Q: What does r2SCAN give for RhPt4Cu2 (R-3m, #166)?
A: The E_f is -0.10 eV/atom.

Q: What does r2SCAN give for ThPtSi (F-43m) (no spin)?
A: The E_f is -0.98 eV/atom.

Task: estimate the r2SCAN result for the (001) surface of ThSbSe (P4/nmm).
Answer: H2 adsorption energy ΔE_ads in the molecular state from r2SCAN -0.08 eV

Task: estimate the r2SCAN result for Gd2Al2Si3O12 (I41/acd, #142).
Answer: atomic volume 10.9 Å³ per atom

Q: What does r²SCAN+U give for Rb3Li2GaMo4O16 (I-42d, #122)?
A: The net magnetization is 0.00 Bohr magnetons per atom.

Task: estimate the r²SCAN+U result for Ba2MoO5 (Pna21).
Answer: ε_inf 4.28, minimum optical phonon frequency at q = 0 38 cm⁻¹ and highest Γ-point phonon frequency including LO–TO splitting 834 cm⁻¹

Q: What does HSEsol give for LiBa24Sb6I29 (Cm, #8)?
A: The E_f is -1.78 eV/atom.

Q: What does r2SCAN give for the (112) Sc3Ag2Zn2 surface (I4mm, #107)?
A: The surface formation energy is 1.36 J/m^2.

Task: estimate the r2SCAN result for MoIr2Pt6 (P-31m).
Answer: net magnetization 0.00 Bohr magnetons per atom

Q: What does PBEsol give for NaCaLa4Pt6As6 (R-3, #148)?
A: The density is 9.55 g/cm3, the energy relative to the most stable decomposition products is 21 meV/atom and the N(EF) is 0.29 per eV per atom.

Q: What does r2SCAN give for Sr3ThHf2N6 (C2/m)?
A: The calculated band gap Eg is 0.96 eV.

In the lab, VO2 (P21/c) shows a volume of 9.84 Å³/atom (diffraction).
Q: What does r2SCAN give for VO2 (C2/m, #12)?
A: The atomic volume is 12.1 Å³ per atom.

Task: estimate the r²SCAN+rVV10 result for CrMoO6 (P21/c, #14).
Answer: E_f -1.87 eV/atom

Task: estimate the r2SCAN result for the (001) surface of CrIrAu (P4/nmm).
Answer: surface formation energy 0.92 J/m^2

Q: What does HSE06 give for WMoTeSe3 (Pm)?
A: The E_f is -0.57 eV/atom.

Q: What does r²SCAN+rVV10 give for Ba2Ca2Sn3O10 (Cmce)?
A: The atomic volume is 13.8 Å³ per atom.

Q: What does r²SCAN+rVV10 give for NiTiF8 (C2/m)?
A: The net magnetization is 0.00 Bohr magnetons per atom.

Q: What does HSE06 give for Zn3BeTe4 (R3m, #160)?
A: The calculated minimum direct band gap is 2.68 eV.

Task: estimate the r2SCAN result for the (141) TiTa2Co2CuInSn2 surface (Imm2, #44) (non-spin-polarized) (remark: may be polar).
Answer: surface formation energy 2.20 J/m^2

Q: What does r²SCAN+rVV10 give for Ag2HgSiTe4 (I-4)?
A: The E_f is -0.10 eV/atom.

Q: What does r2SCAN give for K4SnO (F-43m, #216) (remark: the magnetic order is undecided)?
A: The largest site-resolved magnetic moment is 0.04 μB, the saturation magnetisation μ_0M_s is 0.03 T and the Fermi-level spin polarization magnitude is 100 %.

Experimentally, BP (cubic, F-43m) has a formation enthalpy of -115.5 kJ/mol (298 K).
Task: estimate the HSE06 result for BP (P63mc, #186).
Answer: E_f -0.49 eV/atom

Task: estimate the r2SCAN result for LaPd2 (P-62m, #189).
Answer: B0 96 GPa

Q: What does HSE06 give for HfRe2N6 (Pbcn)?
A: The calculated minimum direct band gap is 2.13 eV and the calculated Eg^SOC is 1.94 eV.